Compound, Symmetry, System, Method, Result, observed
BaMg2Ge2, "I4/mmm, No. 139", -, OFR2, volume 24.1 Å³ per atom, volume = 24.71 Å³/atom (diffraction)
Zr2SnSiO8, "Imm2, No. 44", -, SevenNet-0+D3(BJ) (machine-learned potential), volume 11.6 Å³ per atom, -
NiAuAgIn2, P3m1, "-3% uniaxial strain along [11-20], other dimensions held", r2SCAN, mean distance to the nearest neighbour 2.661 Å; shortest distance from Ni to its first shell of neighbours 2.579 Å; longest distance from Ni to its first shell of neighbours 3.144 Å, -
Mg2Be2ZnTe5, R3m, -, r2SCAN, volume 23.0 Å³ per atom, -
Mn3Pt, "Pm-3m, No. 221", moments aligned ↑↑↓, TM, density of states within about 0.2 eV of the Fermi level 0.646 states/eV per atom; mean Fermi velocity 3.577 10⁵ m/s; spin polarisation near the Fermi level -18.63 %; largest spin moment on one atom 3.034 μB, "Mn3Pt (Pm-3m): ordered moment = 3 μB (for Mn, give or take 0.3, at 77 K, by neutron diffraction, on a powder)"
Ti4SnS7Se3, "P3m1, No. 156", -, r²SCAN+D3(BJ), volume 20.8 Å³ per atom, -
Y4P3Bi, "Cmmm, No. 65", -, HSE06, density of states within about 0.2 eV of the Fermi level 0.064 states/eV per atom, -
C26H12Br4FeO2S12, C2/c, -, r²SCAN+D3(BJ), calculated band gap 0.00 eV, -
TaCo, "Cmcm, No. 63", -, PBEsol, volume 13.9 Å³ per atom, -
Cu4AgAl5, "P4/mmm, No. 123", -, r2SCAN, volume 13.7 Å³ per atom, -
ZnPbTi4N2, "P-6m2, No. 187", (0001) plane strained biaxially by -0.8%, HSE06, "density of states within about 0.2 eV of the Fermi level 0.436 states/eV per atom; energy relative to the unstrained cell 1.233 meV/atom; mean in-plane stress, positive in tension -1.756 GPa", -
V3Ta2Al, "P4/mmm, No. 123", -, PBEsol, bulk modulus 178 GPa, -
Ge6Se5Te, "C2/m, No. 12", at 8 gigapascals, BLYP, volume 23.1 Å³ per atom, -
TiCr2, "Fd-3m, No. 227", -, PBEsol, density 6.489 g/cm³; mean distance to the nearest neighbour 2.533 Å; lattice constant a 6.774 Å; mean distance from the Cr site to its 6 nearest neighbours 2.395 Å, a = 6.91 Å (C15)
cubic diamond (C), -, -, PBEsol+SOC, volume 5.6 Å³ per atom, "volume = 5.67 Å³/atom (313 K, diffraction)"
RbLiGeF6, "P312, No. 149", -, MS2, calculated smallest direct gap 6.880 eV, -